{"formula": "AgYTe2", "sg": "#14", "xc": "DFT-HSE06", "calculated minimum vertical gap between the valence and conduction bands [eV]": 1.06, "calculated energy gap including spin-orbit interaction [eV]": 0.85, "calculated lowest direct energy gap with spin–orbit effects [eV]": 0.85}
{"formula": "NiRaF4", "sg": "#36", "xc": "DFT-HSE06", "calculated minimum vertical gap between the valence and conduction bands [eV]": 6.11, "calculated energy gap including spin-orbit interaction [eV]": 6.06}
{"formula": "YbNaSe2", "sg": "#194", "xc": "DFT-HSE06", "calculated minimum vertical gap between the valence and conduction bands [eV]": 1.61}
{"formula": "BiK5O5", "sg": "#5", "xc": "DFT-HSE06", "calculated minimum vertical gap between the valence and conduction bands [eV]": 2.73, "calculated energy gap including spin-orbit interaction [eV]": 2.51, "calculated lowest direct energy gap with spin–orbit effects [eV]": 2.74}
{"formula": "SnZrK2Se4", "sg": "#10", "xc": "DFT-HSE06", "calculated minimum vertical gap between the valence and conduction bands [eV]": 0.48, "calculated energy gap including spin-orbit interaction [eV]": 0.29, "calculated lowest direct energy gap with spin–orbit effects [eV]": 0.47}
{"formula": "C26H34O8", "sg": "P1", "xc": "DFT-HSE06", "calculated minimum vertical gap between the valence and conduction bands [eV]": 4.50, "calculated energy gap including spin-orbit interaction [eV]": 4.50}
{"formula": "CuFr3F6", "sg": "#2", "xc": "DFT-r2SCAN", "calculated minimum vertical gap between the valence and conduction bands [eV]": 2.26, "calculated energy gap including spin-orbit interaction [eV]": 2.14}
{"formula": "Cd3Cs2Cl8", "sg": "#12", "xc": "r2SCAN+rVV10", "calculated minimum vertical gap between the valence and conduction bands [eV]": 4.30}
{"formula": "Zr7Sr2O16", "sg": "#148", "xc": "GW (G0W0 from r2SCAN)", "calculated minimum vertical gap between the valence and conduction bands [eV]": 6.27, "quasiparticle weight at the valence band maximum": 0.76, "quasiparticle renormalization factor Z at the CBM": 0.81, "calculated energy gap including spin-orbit interaction [eV]": 6.13, "calculated lowest direct energy gap with spin–orbit effects [eV]": 6.27}
{"formula": "C4H2N5O6Rb", "sg": "#7", "xc": "r2SCAN+rVV10", "calculated minimum vertical gap between the valence and conduction bands [eV]": 3.08}
{"formula": "KZn2NpCl8", "sg": "R-3", "xc": "r2SCAN+U", "calculated minimum vertical gap between the valence and conduction bands [eV]": 2.88, "calculated energy gap including spin-orbit interaction [eV]": 2.84}
{"formula": "ReTlLiBr6", "sg": "#163", "xc": "r2SCAN+rVV10", "calculated minimum vertical gap between the valence and conduction bands [eV]": 1.69, "calculated energy gap including spin-orbit interaction [eV]": 1.44}
{"formula": "Sn2Gd2O7", "sg": "#227", "xc": "DFT-HSE06", "calculated minimum vertical gap between the valence and conduction bands [eV]": 4.53, "calculated energy gap including spin-orbit interaction [eV]": 4.52, "observed": "band gap = 4.9 eV (experimental value quoted from Pei et al.)"}
{"formula": "AuKCs2F6", "sg": "#225", "xc": "DFT-r2SCAN", "calculated minimum vertical gap between the valence and conduction bands [eV]": 1.64, "calculated energy gap including spin-orbit interaction [eV]": 1.55}
{"formula": "TlCsSe4", "sg": "#8", "xc": "DFT-HSE06", "calculated minimum vertical gap between the valence and conduction bands [eV]": 0.41, "calculated energy gap including spin-orbit interaction [eV]": 0.22, "calculated lowest direct energy gap with spin–orbit effects [eV]": 0.23}
{"formula": "OsAgNaBr6", "sg": "#163", "xc": "r2SCAN+rVV10", "calculated minimum vertical gap between the valence and conduction bands [eV]": 0.29}